PET-OMat-S (machine-learned potential) predicts that CdSnSb₂ (P3m1) has a single-crystal elastic constant C44 of 11.15 GPa, a Poisson's ratio (Voigt–Reuss–Hill average) of 0.344, a longitudinal sound velocity v_l (polycrystalline) of 3.094 km/s, an isotropic aggregate V_S of 1.508 km/s and a Debye temperature derived from elastic moduli of 152.1 K.
PET-OMAD-S (machine-learned potential) gives Al₃GaN₂P₂ (P3m1) a single-crystal elastic constant C44 of 37.93 GPa and an ω_max(Γ) of the simulation cell of 674.1 cm⁻¹.
MACE-MPA-0 (machine-learned potential) gives CoPt₃Cu₂ (P3m1) a single-crystal elastic constant C44 of 56.97 GPa and a Poisson's ratio (Voigt–Reuss–Hill average) of 0.338.
r2SCAN gives AgCuNiSn (F4̄3m) a single-crystal elastic constant C44 of 67.18 GPa.
PET-MAD-S 1.6 (machine-learned potential) predicts that ordered W₀.₇₅Mo₀.₂₅B₂ (P3m1) has a single-crystal elastic constant C44 of 200.2 GPa.
MACE-MPA-0 (machine-learned potential) gives AlInGa2O6 (R3) a single-crystal elastic constant C44 of 72.32 GPa, an ω_max(Γ) of the simulation cell of 644.2 cm⁻¹, an excess enthalpy over a mechanical mixture of R3 AlIn₃O₆ and R3 AlGa₃O₆ of 14.95 meV/atom, a Poisson's ratio (Voigt–Reuss–Hill average) of 0.307, a longitudinal sound velocity v_l (polycrystalline) of 7.014 km/s and an isotropic aggregate V_S of 3.704 km/s.
PET-OMat-S (machine-learned potential) gives PdS (P4₂/mmc) a single-crystal elastic constant C44 of 16.64 GPa, a Poisson's ratio (Voigt–Reuss–Hill average) of 0.400, a longitudinal sound velocity v_l (polycrystalline) of 4.533 km/s, an isotropic aggregate V_S of 1.849 km/s and a Debye temperature derived from elastic moduli of 232.3 K.
PET-OMat-S (machine-learned potential) gives CoPd2Ni2 (I4mm) a single-crystal elastic constant C44 of 102.4 GPa.
PET-OMat-S (machine-learned potential) gives RuCo₃Ni₂ (P3m1) a single-crystal elastic constant C44 of 82.91 GPa.
rVV10 gives ScSn₂SbTe₅ (P3m1) (remark: doubtful) a single-crystal elastic constant C44 of 28.03 GPa and a Poisson's ratio (Voigt–Reuss–Hill average) of 0.263.
MACE-MPA-0 (machine-learned potential) predicts that ordered Sn₀.₅Ge₀.₂₅Si₀.₂₅ (P3m1) has a single-crystal elastic constant C44 of 15.39 GPa.
PET-OMat-S (machine-learned potential) predicts that In₄GaP₂As₃ (R3m) has a single-crystal elastic constant C44 of 25.80 GPa, a Poisson's ratio (Voigt–Reuss–Hill average) of 0.273, an estimated Vickers hardness (empirical correlation) of 4.310 GPa, a longitudinal sound velocity v_l (polycrystalline) of 4.284 km/s, an isotropic aggregate V_S of 2.396 km/s and a Debye temperature derived from elastic moduli of 263.9 K.
PET-OMat-S (machine-learned potential) gives GdInN₂ (R3̄m) a single-crystal elastic constant C44 of 55.28 GPa, a Poisson's ratio (Voigt–Reuss–Hill average) of 0.301, a longitudinal sound velocity v_l (polycrystalline) of 5.059 km/s, an isotropic aggregate V_S of 2.699 km/s and a Debye temperature derived from elastic moduli of 370.2 K.
MACE-MPA-0 (machine-learned potential) gives PdNi₄ (R3̄m) a single-crystal elastic constant C44 of 79.63 GPa, a Poisson's ratio (Voigt–Reuss–Hill average) of 0.311, a longitudinal sound velocity v_l (polycrystalline) of 5.815 km/s, an isotropic aggregate V_S of 3.044 km/s and a Debye temperature derived from elastic moduli of 443.0 K.
PET-OMat-S (machine-learned potential) gives NiCo₂SiGe (P6̄m2) a single-crystal elastic constant C44 of 78.25 GPa.
SevenNet-0 (machine-learned potential) gives ordered GaAs₀.₈Sb₀.₂ (R3m) a single-crystal elastic constant C44 of 17.91 GPa.
PBEsol predicts that GaAlNP (P3m1) (remark: doubtful) has a single-crystal elastic constant C44 of 48.94 GPa, a Poisson's ratio (Voigt–Reuss–Hill average) of 0.288, an estimated Vickers hardness (empirical correlation) of 8.234 GPa, a longitudinal sound velocity v_l (polycrystalline) of 6.925 km/s, an isotropic aggregate V_S of 3.780 km/s and a Debye temperature derived from elastic moduli of 504.4 K.
SevenNet-l3i5 (machine-learned potential) predicts that IrCo₂Ni₂Al₅ (R3m) has a single-crystal elastic constant C44 of 42.92 GPa and a Poisson's ratio (Voigt–Reuss–Hill average) of 0.374.
MACE-MPA-0+D3(BJ) (machine-learned potential) predicts that ScYO₃ (R32) has a single-crystal elastic constant C44 of 71.64 GPa, a Poisson's ratio (Voigt–Reuss–Hill average) of 0.300, a longitudinal sound velocity v_l (polycrystalline) of 7.375 km/s, an isotropic aggregate V_S of 3.939 km/s and a Debye temperature derived from elastic moduli of 554.7 K.
PET-OMat-S (machine-learned potential) predicts that Cs₂PbCdBr₂Cl₄ (P4/mmm) has a single-crystal elastic constant C44 of 5.73 GPa and an ω_max(Γ) of the simulation cell of 249.4 cm⁻¹.
GFN1-xTB (tight binding) gives SnGe₇Si₄ (P3m1) a single-crystal elastic constant C44 of 23.03 GPa, a Poisson's ratio (Voigt–Reuss–Hill average) of 0.337 and an estimated Vickers hardness (empirical correlation) of 3.963 GPa.
PBEsol gives fcc Ni a single-crystal elastic constant C44 of 151.0 GPa, a maximum local spin moment of 0.673 Bohr magnetons, a Poisson's ratio (Voigt–Reuss–Hill average) of 0.293, a longitudinal sound velocity v_l (polycrystalline) of 6.348 km/s, an isotropic aggregate V_S of 3.433 km/s and a Debye temperature derived from elastic moduli of 522.8 K. Measurements on it find a C44 of 123.5 GPa (fcc, single crystal, 300 K), an ordered moment of 0.6 μB (fcc, for Ni, 0 K, neutron diffraction), a Poisson's ratio of 0.31 (polycrystal, 295 K), a longitudinal speed of sound of 5.6 km/s (isotropic), a transverse speed of sound of 2990 m/s and a Debye temperature of 375 K (fcc).
Stillinger-Weber (force field) predicts that HgZnSeTe (R3m) has a single-crystal elastic constant C44 of 20.18 GPa, a Poisson's ratio (Voigt–Reuss–Hill average) of 0.328, a longitudinal sound velocity v_l (polycrystalline) of 3.413 km/s, an isotropic aggregate V_S of 1.726 km/s and a Debye temperature derived from elastic moduli of 189.2 K.
MACE-MPA-0 (machine-learned potential) gives MgScGaO₄ (R3m) a single-crystal elastic constant C44 of 68.95 GPa, a Poisson's ratio (Voigt–Reuss–Hill average) of 0.318, a longitudinal sound velocity v_l (polycrystalline) of 7.570 km/s, an isotropic aggregate V_S of 3.911 km/s and a Debye temperature derived from elastic moduli of 575.8 K.
MACE-MPA-0 (machine-learned potential) gives Sn₅SiGe₆ (P3m1) a single-crystal elastic constant C44 of 21.50 GPa.
PBE predicts that HfZr₂SnO₈ (P4̄2m) has a single-crystal elastic constant C44 of 30.94 GPa, an ω_max(Γ) of the simulation cell of 686.9 cm⁻¹, a Poisson's ratio (Voigt–Reuss–Hill average) of 0.402, a longitudinal sound velocity v_l (polycrystalline) of 6.055 km/s, an isotropic aggregate V_S of 2.452 km/s and a Debye temperature derived from elastic moduli of 367.3 K.
PET-OMAD-S (machine-learned potential) gives Sn₃Si₂Ge (I4̄m2) a single-crystal elastic constant C44 of 32.64 GPa, an ω_max(Γ) of the simulation cell of 342.7 cm⁻¹, an excess enthalpy over a mechanical mixture of I4̄m2 SnGe and I4̄m2 SnSi of 9.719 meV/atom, a Poisson's ratio (Voigt–Reuss–Hill average) of 0.303, an estimated Vickers hardness (empirical correlation) of 3.826 GPa and a longitudinal sound velocity v_l (polycrystalline) of 4.263 km/s.
Stillinger-Weber (force field) predicts that Cd₈S₄TeSe₃ (P3m1) has a single-crystal elastic constant C44 of 31.27 GPa, an ω_max(Γ) of the simulation cell of 359.0 cm⁻¹, an excess enthalpy over a mechanical mixture of P3m1 Cd₂SSe and P3m1 Cd₂STe of 2.480 meV/atom, a Poisson's ratio (Voigt–Reuss–Hill average) of 0.248, a longitudinal sound velocity v_l (polycrystalline) of 4.329 km/s and an isotropic aggregate V_S of 2.505 km/s.
PET-OMAD-S (machine-learned potential) predicts that Pt3CuAl4 (R3) has a single-crystal elastic constant C44 of 58.73 GPa and a Poisson's ratio (Voigt–Reuss–Hill average) of 0.337.
PET-OMat-S (machine-learned potential) predicts that Cd₅HgS₃Te₃ (P3m1) has a single-crystal elastic constant C44 of 10.82 GPa and a Poisson's ratio (Voigt–Reuss–Hill average) of 0.355.
PET-OMat-S+D3(BJ) (machine-learned potential) gives ordered GaTe₀.₂₅Se₀.₇₅ (P3m1) a single-crystal elastic constant C44 of 8.62 GPa.
PET-OMat-S (machine-learned potential) gives TiNi₃Al₂ (P3̄m1) a single-crystal elastic constant C44 of 53.87 GPa.